r²SCAN gives ZrNiN2 (R-3m) a volume per atom of 11 A^3/atom.
r²SCAN predicts that RhCo2Li (F-43m) has a volume per atom of 12 A^3/atom.
r2SCAN+rVV10 gives CuInAlTe4 (P-3m1) a volume per atom of 30 A^3/atom.
r²SCAN gives Ru2HfGe (Fm-3m) a volume per atom of 15 A^3/atom.
r²SCAN gives BeB2C2 (Cc) a volume per atom of 8 A^3/atom.
r2SCAN+rVV10 gives Ga3Te2 (R3m) a volume per atom of 34 A^3/atom.
r²SCAN predicts that LiB2H7 (P4122) has a volume per atom of 9 A^3/atom.
r²SCAN gives IrLa2CaO6 (C2/c) a volume per atom of 15 A^3/atom.
r2SCAN+rVV10 predicts that Ta3Sb4 (I-43d) has a volume per atom of 21 A^3/atom.
r²SCAN predicts that GaFe3Sb2 (P6/mmm) has a volume per atom of 18 A^3/atom.
r2SCAN+U gives TaCoNaO4 (P21/c) a volume per atom of 11 A^3/atom.
r²SCAN gives CaLiAs (Pnma) a volume per atom of 20 A^3/atom.
r²SCAN predicts that AuZnF3 (P21/c) has a volume per atom of 13 A^3/atom.
r²SCAN predicts that AuZrMg2 (P4/mmm) has a volume per atom of 20 A^3/atom.
r²SCAN predicts that SnGa2ZnN4 (Pc) has a volume per atom of 12 A^3/atom.
r2SCAN+rVV10 predicts that GeMoO5 (P21/c) has a volume per atom of 10 A^3/atom.
r²SCAN gives CdTe (Pbca) a volume per atom of 36 A^3/atom. As measured, CdTe (F-43m) has a volume of 34.01 Å³/atom (diffraction).
r²SCAN gives BiAu7Cr (Amm2) a volume per atom of 19 A^3/atom.
r²SCAN gives Ba2K2SCl4 (Pmm2) a volume per atom of 32 A^3/atom.
r²SCAN predicts that Al8Fe3Mn (P42/mnm) (no spin) has a volume per atom of 13 A^3/atom.
r²SCAN predicts that TiGe3 (I4/mmm) has a volume per atom of 17 A^3/atom.
r²SCAN predicts that wurtzite MgSe (P63mc) has a volume per atom of 26 A^3/atom.
r2SCAN+U+rVV10 predicts that TiCrF7 (C2221) has a volume per atom of 12 A^3/atom.
r²SCAN gives Co6LiP4 (P-6m2) a volume per atom of 11 A^3/atom.
r2SCAN+rVV10 predicts that TiNi2Te3 (P21/m) has a volume per atom of 23 A^3/atom.
r2SCAN+rVV10 predicts that SnS3 (P3121) has a volume per atom of 35 A^3/atom.
r2SCAN+rVV10 gives In2GeSe2 (R3m) a volume per atom of 28 A^3/atom.
r2SCAN+rVV10 predicts that ScZrF7 (P21) has a volume per atom of 13 A^3/atom.
r²SCAN gives Au6AgBa2 (Pm) a volume per atom of 25 A^3/atom.
r²SCAN gives Pd3Ni (Cmmm) a volume per atom of 14 A^3/atom.
r2SCAN+rVV10 gives BiAuCa (P63/mmc) a volume per atom of 27 A^3/atom. Experiment gives BiAuCa (F-43m) a volume of 26.80 Å³/atom (diffraction).
r2SCAN+rVV10 gives Pd2SnS12 (P1) a volume per atom of 24 A^3/atom.